1. body-centered cubic Sr: r2SCAN mass per unit volume 2.619 g/cm^3, average nearest-neighbor distance 4.163 Å, length of lattice vector a 4.807 Å, mean bond length between the Sr site and its 8 nearest neighbours 4.163 Å; vs observed: density 2.52 g/cm³ (γ, bcc, high-temperature phase, actual measurement temperature unclear), a = 4.85 Å (γ, bcc, high-temperature phase, stable above 813 K)
2. cubic LiLu₄ScS₈ in F4̄3m: PBEsol mass per unit volume 5.209 g/cm^3, average nearest-neighbor distance 2.501 Å, length of lattice vector a 10.87 Å, mean bond length between the Sc site and its 4 nearest neighbours 2.457 Å
3. monoclinic MgCd₂Zn₂O₅ in C2/m: PBE mass per unit volume 6.605 g/cm^3, average nearest-neighbor distance 2.153 Å, length of lattice vector a 10.00 Å, unit-cell parameter b 4.552 Å, unit-cell edge length c 7.114 Å, lattice parameter β (conventional cell) 134.4 degrees
4. monoclinic InGaO₃ in C2/m: PBEsol mass per unit volume 6.668 g/cm^3, average nearest-neighbor distance 1.972 Å, length of lattice vector a 11.23 Å, unit-cell parameter b 3.150 Å, unit-cell edge length c 6.758 Å, lattice parameter β (conventional cell) 104.3 degrees
5. trigonal HgBe₃S₃Se in P3m1: PBE mass per unit volume 4.715 g/cm^3, average nearest-neighbor distance 2.186 Å, length of lattice vector a 3.620 Å, unit-cell edge length c 12.50 Å, mean bond length between the Be site and its 4 nearest neighbours 2.179 Å
6. rhombohedral BaAl₂HfO₆ in R3: PBE mass per unit volume 6.692 g/cm^3, average nearest-neighbor distance 2.003 Å, length of lattice vector a 5.366 Å, unit-cell edge length c 13.91 Å, average distance from the Al site to the atoms in its nearest-neighbour shell 1.961 Å
7. trigonal MoNb₂N₃ in P3̄m1: r2SCAN mass per unit volume 8.499 g/cm^3, average nearest-neighbor distance 2.182 Å, length of lattice vector a 3.108 Å, unit-cell edge length c 7.564 Å, mean bond length between the Mo site and its 6 nearest neighbours 2.200 Å
8. ZB GaAs, under uniaxial strain of -3% in the [001] direction: PBE mass per unit volume 5.064 g/cm^3, average nearest-neighbor distance 2.489 Å, d_min(Ga–first shell) 2.489 Å, longest Ga bond length in the first coordination shell 2.489 Å, average Poisson strain 0.965 %; vs observed: unstrained GaAs (zincblende, F-43m): density 5.32 g/cm³ (300 K)
9. Ga2SeS in P-6m2: PBE+D3(BJ) mass per unit volume 4.550 g/cm^3, average nearest-neighbor distance 2.407 Å, length of lattice vector a 3.684 Å, unit-cell edge length c 15.56 Å, mean bond length between the Ga site and its 4 nearest neighbours 2.419 Å
10. trigonal Zr₂TiC₃ in P3̄m1: PBE mass per unit volume 6.106 g/cm^3, average nearest-neighbor distance 2.280 Å, length of lattice vector a 3.250 Å, unit-cell edge length c 7.919 Å, mean bond length between the Zr site and its 6 nearest neighbours 2.324 Å
11. orthorhombic SnHfSi₂O₈ in Cmmm: PBE mass per unit volume 6.456 g/cm^3, average nearest-neighbor distance 1.857 Å, length of lattice vector a 6.385 Å, unit-cell parameter b 6.538 Å, unit-cell edge length c 5.932 Å, mean bond length between the Hf site and its 6 nearest neighbours 2.066 Å
12. monoclinic AuScBr₄ in C2/m: PBE+D3(BJ) mass per unit volume 5.305 g/cm^3, average nearest-neighbor distance 2.682 Å, length of lattice vector a 12.54 Å, unit-cell parameter b 3.889 Å, unit-cell edge length c 7.249 Å, lattice parameter β (conventional cell) 96.17 degrees
13. B1 TiC, under uniaxial strain of -2% in the [001] direction: PBEsol mass per unit volume 5.073 g/cm^3, average nearest-neighbor distance 2.106 Å, d_min(Ti–first shell) 2.106 Å, longest Ti bond length in the first coordination shell 2.157 Å, average Poisson strain 0.378 %; vs observed: unstrained TiC (Fm-3m): density 4.92 g/cm³ (298 K)
14. orthorhombic HfWNb₂O₈ in Pmmm: PBEsol mass per unit volume 7.988 g/cm^3, average nearest-neighbor distance 2.010 Å, length of lattice vector a 2.939 Å, unit-cell parameter b 6.866 Å, unit-cell edge length c 6.966 Å, mean bond length between the Nb site and its 6 nearest neighbours 2.062 Å
15. rhombohedral CeB₃C₃ in R3m: PBEsol mass per unit volume 5.254 g/cm^3, average nearest-neighbor distance 1.667 Å, length of lattice vector a 6.023 Å, unit-cell edge length c 6.295 Å, mean bond length between the Ce site and its 6 nearest neighbours 2.589 Å
16. hcp Au in P6₃/mmc: PBE mass per unit volume 17.95 g/cm^3, average nearest-neighbor distance 2.924 Å, length of lattice vector a 2.924 Å, unit-cell edge length c 4.923 Å, shortest interatomic distance involving Au 2.924 Å; vs observed: a = 2.9, c = 4.88 Å (diffraction); Au (fc cubic, Fm-3m): density 19.3 g/cm³ (293 K)
17. PbCl2 in Fm-3m: PBEsol mass per unit volume 5.568 g/cm^3, average nearest-neighbor distance 2.998 Å, length of lattice vector a 6.923 Å, mean bond length between the Pb site and its 8 nearest neighbours 2.998 Å; vs observed: PbCl2 (Pnma): density 5.85 g/cm³ (specific gravity)
18. rhombohedral AlBiFe₂O₆ in R3: PBE mass per unit volume 6.530 g/cm^3, average nearest-neighbor distance 1.982 Å, length of lattice vector a 5.258 Å, unit-cell edge length c 14.13 Å, mean bond length between the Al site and its 6 nearest neighbours 1.961 Å
19. tetragonal Cr₃MoO₁₂ in I4mm: LDA mass per unit volume 3.638 g/cm^3, average nearest-neighbor distance 1.683 Å, length of lattice vector a 6.975 Å, unit-cell edge length c 8.331 Å, average distance from the Cr site to the atoms in its nearest-neighbour shell 1.834 Å
20. monoclinic TiNbGe₂Si₂ in C2: PBEsol mass per unit volume 6.363 g/cm^3, average nearest-neighbor distance 2.577 Å, length of lattice vector a 4.875 Å, unit-cell parameter b 8.424 Å, unit-cell edge length c 4.984 Å, lattice parameter β (conventional cell) 119.2 degrees
21. orthorhombic In₃AlP₃Bi in Amm2: PBE mass per unit volume 5.783 g/cm^3, average nearest-neighbor distance 2.642 Å, length of lattice vector a 4.152 Å, unit-cell parameter b 10.29 Å, unit-cell edge length c 9.051 Å, mean bond length between the Bi site and its 6 nearest neighbours 3.118 Å
22. monoclinic Ti₅MoC₆ in C2/m: PBEsol mass per unit volume 5.687 g/cm^3, average nearest-neighbor distance 2.142 Å, length of lattice vector a 5.260 Å, unit-cell parameter b 9.114 Å, unit-cell edge length c 5.262 Å, lattice parameter β (conventional cell) 109.5 degrees
23. trigonal Rb₄HfPtBr₁₂ in P3̄m1: PBEsol mass per unit volume 4.641 g/cm^3, average nearest-neighbor distance 2.764 Å, length of lattice vector a 7.345 Å, unit-cell edge length c 12.82 Å, mean bond length between the Hf site and its 6 nearest neighbours 2.598 Å
24. tetragonal GeZrO₄ in P4̄m2: PBEsol mass per unit volume 6.015 g/cm^3, average nearest-neighbor distance 1.947 Å, length of lattice vector a 3.428 Å, unit-cell edge length c 5.352 Å, mean bond length between the Ge site and its 4 nearest neighbours 1.918 Å